Simulation summary

According to PBE, V4SnC3 [P63/mmc] has a calculated energy gap of 0.00 eV. At the r2SCAN+rVV10 level, rhombohedral PbSb2Te4 [#166] shows a calculated energy gap of 0.47 eV. At the r2SCAN level, orthorhombic Hf3Ni2PtSn3 [#44] shows a calculated energy gap of 0.53 eV. At the DD-r2SCANH with spin-orbit coupling level, monoclinic GeLi2Mg2O5 [#4] shows a calculated energy gap of 7.45 eV. At the an optimally tuned hybrid with spin-orbit coupling level, orthorhombic La4O4Se3 [#38] shows a calculated energy gap of 2.51 eV. In experiments on it, the band gap is 1.89 eV (diffuse reflectance). At the HSE06 level, LiSrBi [P-62m] shows a calculated energy gap of 1.18 eV. According to r2SCAN+U, monoclinic BFeLiO3 [#15] has a calculated energy gap of 2.84 eV. At the DD-RSH-CAM with spin-orbit coupling level, cubic BiCs3 [#225] shows a calculated energy gap of 0.81 eV. Experiment gives BiCs3 (Fm-3m) a band gap of 0.55 eV (β). According to r2SCAN+U, Mn7O8 [C2/m] has a calculated energy gap of 0.00 eV. According to r2SCAN+rVV10, orthorhombic CoCsScSe3 [#63] has a calculated energy gap of 0.81 eV. At the HSE06 level, monoclinic I4STaTl [#5] shows a calculated energy gap of 1.85 eV. According to HSE06, Cs4PdSn4 [P42/n] has a calculated energy gap of 1.18 eV. According to r2SCAN+U, orthorhombic CoGeO3 [#43] has a calculated energy gap of 2.56 eV. At the HSE06 level, trigonal BiTe2Tl [#164] shows a calculated energy gap of 0.60 eV. At the HSE06 level, rhombohedral Au3CsTe2 [#160] shows a calculated energy gap of 2.11 eV. At the HSE06 level, rhombohedral F3Ni [#148] shows a calculated energy gap of 2.08 eV. According to HSE06, KCuZnTe2 [I-4m2] has a calculated energy gap of 1.87 eV. According to HSE06, AgBaN [P42/mmc] has a calculated energy gap of 0.25 eV. At the r2SCAN level, Ra2SiO4 [P-3m1] shows a calculated energy gap of 3.94 eV. At the HSE06 level, MgSiAsP [Pmc21] shows a calculated energy gap of 1.39 eV. According to GW (G0W0@r2SCAN), monoclinic AsCsS2 [#9] (start: r²SCAN) has a calculated energy gap of 4.25 eV. According to r2SCAN, hexagonal Ni2Sr [#194] has a calculated energy gap of 0.00 eV. According to r2SCAN+U, rhombohedral F6MnOs [#148] has a calculated energy gap of 0.43 eV. At the HSE06 level, tetragonal BiKSr [#129] shows a calculated energy gap of 1.23 eV.